Computed values

r2SCAN gives TaNb6WC4 [P3m1] (-0.5% biaxial strain in the (0001) plane) an average volume per atom of 14 A^3/atom.
r2SCAN gives c-Zr3N4 [I-43d] an average volume per atom of 11 A^3/atom. Measurements on Zr3N4 (I-43d) find a volume of 10.94 Å³/atom (diffraction).
r2SCAN+D3(BJ) predicts that PF3 [Ama2] (remark: doubtful: two programs disagree under rev-vdW-DF2) has an average volume per atom of 16 A^3/atom.
HSE06 gives Ag3TlZrS4 [P-43m] (-1% biaxial strain in the (001) plane) an average volume per atom of 28 A^3/atom.
r2SCAN+D3(BJ) predicts that CO2 [P42/mnm] (at 0.5 GPa) (remark: doubtful) has an average volume per atom of 13 A^3/atom. When CO2 (Pa-3) at ambient pressure is measured, the volume is 14.82 Å³/atom (150 K, diffraction).
MACE-MPA-0 (machine-learned potential) predicts that ordered Zr0.5Ti2.5S4 [Cmmm] (+1.5% uniaxial strain along [001]) has an average volume per atom of 17 A^3/atom.
r2SCAN gives TiFeNiGa [F-43m] (remark: not the ground state) an average volume per atom of 12 A^3/atom.
HSE06+D3 predicts that C22H14N2 [P2_1/c] has an average volume per atom of 9 A^3/atom. Measurements on it find a volume of 9.59 Å³/atom (293 K, diffraction).
SevenNet-0 (machine-learned potential) predicts that PtSTe [F-43m] has an average volume per atom of 24 A^3/atom.
HSEsol gives SrAuIn3 [I4mm] an average volume per atom of 25 A^3/atom.
r2SCAN predicts that CrMn2Ni [Fm-3m] (remark: doubtful) has an average volume per atom of 13 A^3/atom.
LDA gives K2InBiI6 [R3] an average volume per atom of 43 A^3/atom.
HSE06 predicts that Hf8Si [I4/mmm] has an average volume per atom of 21 A^3/atom.
PET-MAD-S 1.6 (machine-learned potential) gives Y4Cu4Se3STe4 [Pm] an average volume per atom of 26 A^3/atom.
r2SCAN predicts that SrSnO3 [Imma] (at 10 GPa) has an average volume per atom of 13 A^3/atom. Experimentally, SrSnO3 (Pnma) at ambient pressure has a volume of 13.13 Å³/atom (diffraction).
LDA predicts that MgNi2Al [P4/mmm] has an average volume per atom of 12 A^3/atom.
HSE06 predicts that Ca4BiTe2Br [I4/mmm] has an average volume per atom of 32 A^3/atom.
WC predicts that ordered Cd0.75Hg0.25Te [Pm-3m] has an average volume per atom of 27 A^3/atom.
PBEsol predicts that 9R-BaRuO3 has an average volume per atom of 13 A^3/atom. Measurements on it find a volume of 13.78 Å³/atom (diffraction).
SevenNet-0 (machine-learned potential) gives Sc2Ni3 [Cmce] an average volume per atom of 15 A^3/atom.
MEAM (force field) gives A15 V3Pt [Pm-3n] (at 4.5 GPa) an average volume per atom of 14 A^3/atom. Experiment gives V3Pt (Pm-3n) at ambient pressure a volume of 13.95 Å³/atom (diffraction).
PBEsol gives Ru4FeAl3 [P4/mmm] (-0.75% uniaxial strain along [001]) an average volume per atom of 13 A^3/atom.
SOGGA11 gives Sr2Ag2CoO2Se2 [I4/mmm] an average volume per atom of 19 A^3/atom.
r2SCAN predicts that ordered ScAs0.5Sb0.5 [R-3m] (-0.75% biaxial strain in the (10-10) plane) has an average volume per atom of 23 A^3/atom.